Computed values

Compound & Space group & Case & lab value & Theory & Remark & Result \\
\hline
B$_{2}$O$_{2}$S & P1 & - & - & r2SCAN+rVV10 & - & atomic volume 13.9 Å³ per atom \\
MnMo$_{2}$O$_{4}$ & Ima2 & - & - & HSE06 hybrid DFT & - & ΔE$_{f}$ -1.78 eV/atom \\
RhPdZn$_{2}$ & P4/mmm & - & - & r2SCAN meta-GGA & - & energy to release solid Zn 1.02 eV per Zn atom; first-step mass loss due to Zn release 28.8 % \\
CuZnV$_{2}$O$_{6}$ & C2 & - & - & r2SCAN+U & - & atomic volume 10.8 Å³ per atom \\
Fe2Co4GaSi & P4/mmm & (112) surface & - & r2SCAN meta-GGA & - & E$_{surf}$ 2.37 J m⁻² \\
CoMnGaCrN$_{4}$ & Amm2 & - & - & r2SCAN meta-GGA & - & maximum local magnetic moment 3.30 μ_B; μ$_{0M}$ 0.00 T; magnitude of the spin polarisation P at the Fermi energy 0.00 % \\
ZrIn$_{2}$ & I4$_{1}$/amd & - & formation enthalpy -114.6 kJ/mol (298 K, drop solution calorimetry in liquid aluminium) & the RPA on formation and cohesion (on r2SCAN's orbitals) & from hcp Zr and fcc In & RPA formation energy -0.37 eV/atom \\
Cr$_{7}$Ge & P4/mmm & - & - & r2SCAN meta-GGA & - & density 6.94 g/cm3; cohesive energy of the solid 3.52 eV/atom; density of states at the Fermi level 0.434 per eV per atom \\
Fe9Si & P4/mmm & (203) surface & - & r2SCAN meta-GGA & - & E$_{surf}$ 2.44 J m⁻² \\
NaScGaZr2N5 & P3m1 & - & - & r2SCAN meta-GGA & - & magnetic moment per atom 0.00 μ_B/atom \\
(130)-oriented Zn$_{2}$Ti$_{3}$O$_{8}$ surface & Cmce & - & - & r2SCAN meta-GGA & - & E$_{surf}$ 0.82 J m⁻² \\
TlZr2O2 & I4/mmm & - & - & r2SCAN meta-GGA & - & atomic volume 16.1 Å³ per atom \\
γ-GaSe & R3m & - & - & vdW-DF-cx & - & magnetic moment per atom 0.00 μ_B/atom \\
TcN & Pm$\bar{3}$m & - & - & r2SCAN meta-GGA & - & density 8.59 g/cm3; energy relative to the most stable decomposition products 57 meV per atom; cohesive energy of the solid 5.63 eV/atom; density of states at the Fermi level 0.69 per eV per atom \\
BaMnIn3 & Pm-3m & - & - & PBEsol+DMFT at 600 K with a fixed double counting & - & magnetic-ion share of the DMFT DOS at the gap edge where that share is smaller (0 if gapless or if a wide band sets the gap) 0.00 % \\
AgZnAlO3 & P4/nmm & - & - & r2SCAN meta-GGA & - & ΔE$_{f}$ -1.69 eV/atom \\
ScAlZrSe$_{5}$ & Pm & - & - & r2SCAN+rVV10 & - & ΔE$_{f}$ -1.51 eV/atom \\
Zr$_{3}$Nb$_{2}$PtSn$_{2}$ & I4/m & - & - & r2SCAN meta-GGA & - & calculated band gap E$_{g}$ 0.00 eV \\
SrCoPd & Pnma & - & - & r2SCAN meta-GGA & - & density 6.40 g/cm3; energy relative to the most stable decomposition products 354 meV per atom; cohesive energy of the solid 3.59 eV/atom; density of states at the Fermi level 0.39 per eV per atom \\
ThFe$_{2}$GeC & Cmcm & - & - & r2SCAN meta-GGA & - & maximum local magnetic moment 2.37 μ_B; μ$_{0M}$ 0.00 T; magnitude of the spin polarisation P at the Fermi energy 0.00 %; energy change from FM to the most stable non-FM ordering -178 meV per magnetic atom \\
V$_{5}$Ru$_{2}$Pt$_{3}$ & P4/mmm & - & - & r2SCAN meta-GGA & - & density 11.83 g/cm3; energy relative to the most stable decomposition products 288 meV per atom; cohesive energy of the solid 5.55 eV/atom; density of states at the Fermi level 0.66 per eV per atom \\
TiNb$_{3}$O$_{6}$ & R$\bar{3}$ & - & - & HSE06 with spin-orbit coupling & - & calculated band gap E$_{g}$ 1.35 eV \\
BiCuNi$_{2}$O$_{6}$ & R$\bar{3}$ & - & - & r2SCAN+U+rVV10 & - & density 7.54 g/cm3; energy relative to the most stable decomposition products 33 meV per atom \\
NbP$_{2}$Se$_{7}$ & Pbam & - & - & r2SCAN+rVV10 & - & magnetic moment per atom 0.00 μ_B/atom \\
BAsO$_{3}$Se & P2$_{1}$ & - & - & r2SCAN+rVV10 & - & density 3.55 g/cm3; energy relative to the most stable decomposition products 100 meV per atom; cohesive energy of the solid 4.95 eV/atom \\
Mg$_{2}$IrO$_{4}$ & I4/mmm & - & - & r2SCAN meta-GGA & the magnetic order is undecided & maximum local magnetic moment 0.42 μ_B; μ$_{0M}$ 0.15 T; magnitude of the spin polarisation P at the Fermi energy 60 %; energy change from FM to the most stable non-FM ordering 4 meV per magnetic atom \\
Zn3TiO5 & Pc & - & - & r2SCAN meta-GGA & - & ΔE$_{f}$ -2.18 eV/atom \\
HoTi2Al & Pbcm & - & - & r2SCAN meta-GGA & - & density 5.91 g/cm3; energy relative to the most stable decomposition products 39 meV per atom; density of states at the Fermi level 0.55 per eV per atom \\
Co$_{2}$PtS$_{3}$ & P$\bar{4}$m2 & - & - & r2SCAN+rVV10 & - & magnetic moment per atom 0.00 μ_B/atom \\
CaVO2 & R-3m & - & - & r2SCANh & - & magnetic moment per atom 0.00 μ_B/atom \\
Fr2BiCu3F11 & Cm & - & - & r2SCAN+U & - & bulk elastic modulus 38 GPa \\
Nb$_{2}$V$_{5}$Cu$_{3}$ & P3m1 & - & - & r2SCAN meta-GGA & - & ΔE$_{f}$ 0.01 eV/atom \\